First-principles data

With HSE, we obtain for ZrV2TaN4 in P2/m, no. 10 a computed energy gap of 0.0 eV.

Experiment gives GaP (F-43m) at ambient pressure a volume of 20.24 Å³/atom (diffraction). Calculations on wurtzite GaP in P63mc (at 1.5 GPa) with SevenNet-0 (machine-learned potential) yield a V/N of 20 Å³ per atom.